Computed values

Q: What does r²SCAN+rVV10 give for Sn1 Te1 in Fmmm?
A: The volume is 32.6 Å³/atom.
In experiments on Sn1 Te1 (Fm-3m), the volume is 31.11 Å³/atom (diffraction).

Task: estimate the r²SCAN result for neutral V_C (site 2 of 3) in C5 Nb1 Zr4 in R3̄m (30-atom cell, chemical potentials of the pure elements).
Answer: formation energy 1.20 eV

Q: What does r²SCAN+SOC give for W substituting for Hf (11-fold site) in Hf3NbAl2 in P-3m1 (1 in 18)?
A: The density of states within about 0.4 eV of the Fermi level is 0.693 states/eV per atom.

Q: What does r²SCAN+SOC give for As1 Bi3 Se2 in C2/c?
A: The density of states within about 0.4 eV of the Fermi level is 0.451 states/eV per atom.

Q: What does r²SCAN give for orthorhombic BaCu₂Se₂ (001) (10.6 Å thick layer)?
A: The surface energy is 0.63 J/m2.

Q: What does PET-OMat-S (machine-learned potential) give for Cu4 Mn1 Se2 Te2 in C2?
A: The bulk modulus is 55 GPa.

Task: estimate the PBEsol result for Hf3 Mn2 Pd1 (110) in P4/mmm (6.7 Å thick layer).
Answer: surface energy 2.28 J/m2

Task: estimate the PBEsol result for NaLi3H12Si8O24 in P1 (remark: doubtful: the cell isn't fully relaxed).
Answer: static dielectric constant 6.0

Task: estimate the r²SCAN result for Co1 Ir12 Ni2 in I4/m.
Answer: density of states within about 0.4 eV of the Fermi level 0.972 states/eV per atom, spin polarisation near the Fermi level -9.93 %, largest spin moment on one atom 2.004 μB and energy of mixing from Ir4Ni and Ir4Co in the I4/m structure -5.918 meV/atom

Q: What does HSE06 give for Ga2 Ir1 Zr1 (010) in Cmcm (9.7 Å thick layer)?
A: The work function is 3.81 eV.

Task: estimate the PBEsol result for Sr_Hf in Ge1 Hf2 in I4/mcm (1-in-16 replacement).
Answer: density of states within about 0.4 eV of the Fermi level 0.597 states/eV per atom

Q: What does rSCAN give for a neutral C vacancy in Nb2SC MAX phase in P63/mmc (32-atom cell, from the pure elements) (remark: doubtful: it includes the strain energy of another functional's geometry)?
A: The formation energy is 1.05 eV.

Task: estimate the r²SCAN result for a neutral Zn vacancy in LaZnPS in R-3m (32-atom cell).
Answer: mean outward shift of the defect site's first shell of neighbours 0.157 Å and largest shift of a host atom 0.381 Å

Q: What does PBEsol give for Cd1 Hg5 Te6 in P31m?
A: The volume is 34.6 Å³/atom.

Task: estimate the r²SCAN+D3(BJ)+SOC result for Ga5NPAs3 in Cm (remark: doubtful: it includes the strain energy of another functional's geometry).
Answer: formation energy -0.38 eV/atom

Q: What does r²SCAN give for Ba1 Ge1 Ir1 Sn1 in P4/nmm?
A: The lattice constant a is 4.223 Å and the lattice constant c is 12.13 Å.

Task: estimate the SOGGA11 result for S_Sb in Cd1 Ga1 Sb1 Se1 in R3m (1-in-13 replacement) (remark: doubtful).
Answer: substitution energy 0.23 eV

Task: estimate the HSE06 result for C_O (site 2 of 4) in Ca1 Ga4 O7 in C2/c (3.57% C doping).
Answer: theoretical widest gap near the Fermi level 3.405 eV, theoretical gap between filled and empty levels 3.405 eV, net spin moment of the cell 2 μB and largest spin moment on one atom 1.083 μB

Task: estimate the r²SCAN+rVV10 result for Ba_Zr in Si1 Zr2 in I4/mcm (1-in-16 replacement).
Answer: density of states within about 0.4 eV of the Fermi level 0.627 states/eV per atom

Task: estimate the HSE06 result for Si_Ga in Ga2 Ge1 Rh2 in P3̄m1 (1-in-12 replacement).
Answer: substitution energy -0.11 eV

Task: estimate the r²SCAN result for Se1 Ti1 in P6̄m2.
Answer: volume 17.1 Å³/atom
In experiments on Se1 Ti1 (P63/mmc), the volume is 17.06 Å³/atom (diffraction).

Q: What does r²SCAN give for Si_Ga in defect stannite ZnGa₂Se₄ in I4̄2m (1-in-10 replacement)?
A: The substitution energy is 2.11 eV.

Task: estimate the HSE06 result for Cr_Mn in defect chalcopyrite MnGa₂Se₄ (1-in-5 replacement).
Answer: theoretical widest gap near the Fermi level 1.919 eV, theoretical gap between filled and empty levels 1.919 eV, net spin moment of the cell 24 μB and largest spin moment on one atom 4.562 μB
In experiments on undoped MnGa2Se4 (defective chalcopyrite, I-4), the band gap is 2.67 eV (single crystal, 0 K, temperature-dependent optical absorption).

Task: estimate the HSE06+D3(BJ) result for a neutral Cu vacancy (11-fold site) in Cu2Te in C2/m (24-atom cell).
Answer: density of states within about 0.4 eV of the Fermi level 0.176 states/eV per atom